Simulation summary

Ti4MoAl in P3m1; r2SCAN; theoretical band gap: 0.00 eV
chlorine monofluoride (ClF) in I4mm, no. 107; HSE06; theoretical band gap: 4.03 eV
Zn$_3$SnGeTe$_5$ in R3m, no. 160; HSE06; theoretical band gap: 1.11 eV
LiMgPdSi in F-43m; r2SCAN; theoretical band gap: 0.00 eV
TlNbI$_3$Br$_3$ in R3, no. 146, start: HSE06; G₀W₀@HSE06 with spin-orbit coupling; theoretical band gap: 1.71 eV
HfSi2N4 in R-3m; HSE06+D3; theoretical band gap: 2.80 eV
Ag2ZnGeSe4 in I-4; HSE06; theoretical band gap: 1.25 eV
TmScRh2Te2 in P21/m; HSE06 (remark: 4f levels left out); theoretical band gap: 0.00 eV
Ra2Pt2Cu in Immm; PBEsol; theoretical band gap: 0.00 eV
Ta-Ir compound TaIr$_2$ in I4$_1$/amd, no. 141; r2SCAN; theoretical band gap: 0.00 eV
calcium titanate (CaTiO$_3$) in R3c, no. 161; DD-RSH-CAM; theoretical band gap: 5.46 eV; vs expt.: CaTiO3 (Pnma): band gap 3.5 eV (powder)
copper cobalt aluminum oxide (Cu$_3$CoAl$_2$O$_6$) in C2/m, no. 12; HSE06; theoretical band gap: 2.92 eV
scandium aluminum titanium oxide (ScAlTiO$_5$) in Amm2, no. 38; HSE06; theoretical band gap: 4.71 eV
gadolinium tantalum oxide (GdTaO$_3$) in P2$_1$, no. 4; r2SCAN; theoretical band gap: 1.77 eV
ordered BeTe$_{0.8}$Se$_{0.2}$ in Imm2, no. 44; HSE06; theoretical band gap: 2.55 eV
Sr3LaO4 in P4/mmm; r2SCAN; theoretical band gap: 0.00 eV
Ge$_3$Te$_2$Se in Cm, no. 8; r2SCAN+rVV10; theoretical band gap: 0.62 eV
Rb$_4$Si$_5$O$_{12}$ in P4$_2$/n, no. 86; HSE06; theoretical band gap: 6.28 eV
barium terbium oxide (Ba$_3$Tb$_4$O$_9$) in R32, no. 155; HSE06 (remark: 4f levels left out); theoretical band gap: 4.69 eV
magnesium gallium tin oxide (MgGa$_2$SnO$_6$) in R3, no. 146; HSE06; theoretical band gap: 4.41 eV
NaBiTeO$_6$ in P312, no. 149; HSE06; theoretical band gap: 2.92 eV
iron tetrafluoride (FeF$_4$) in I4$_1$md, no. 109; HSE06; theoretical band gap: 3.69 eV
BaWNF5 in Pmn21; HSE06; theoretical band gap: 5.08 eV
thallium barium oxide (TlBaO$_3$) in Imma, no. 74; r2SCAN; theoretical band gap: 0.00 eV
Sc2BeC2 in I4/mmm; r2SCAN; theoretical band gap: 0.00 eV
indium monosulfide (InS) in Pnnm, no. 58; TASK; theoretical band gap: 2.37 eV; vs expt.: band gap 1.9 eV (orthorhombic)
digallium pentatelluride (Ga$_2$Te$_5$) in Cmc2$_1$, no. 36; HSE06; theoretical band gap: 1.24 eV; vs expt.: Ga2Te5 (I4/m): smallest direct gap 1.36 eV (film, optical absorption corrected for scattering)
normal spinel magnesium orthostannate; G0W0 with spin-orbit coupling; theoretical band gap: 4.76 eV
In2Si2O7 in P41212; HSE06; theoretical band gap: 4.69 eV
CuTa3O8 in P-62m; HSE06; theoretical band gap: 2.49 eV
Mo4OsSi3 in I4/mcm; r2SCAN; theoretical band gap: 0.00 eV
YAlO3 in Pnma; DD-r2SCANH with spin-orbit coupling; theoretical band gap: 8.63 eV